Calculated properties

| Compound | Symmetry | Case | Functional | Volume [Å³/atom] | measured |
|---|---|---|---|---|---|
| Sn₆SSe₅ | P2/m, no. 10 | - | SevenNet-l3i5 (machine-learned potential) | 27 | - |
| Ta₃W₄ | C2/m, no. 12 | - | MACE-MPA-0 (machine-learned potential) | 17 | - |
| Ti₂HfPb₃O₉ | P-3m1, no. 164 | - | vdW-DF-cx | 13 | - |
| cubic perovskite PbGeO₃ | - | -2% strain applied along the [001] axis | vdW-DF-cx | 12 | unstrained PbGeO3 (R-3): volume 17.08 Å³/atom (293 K, diffraction) |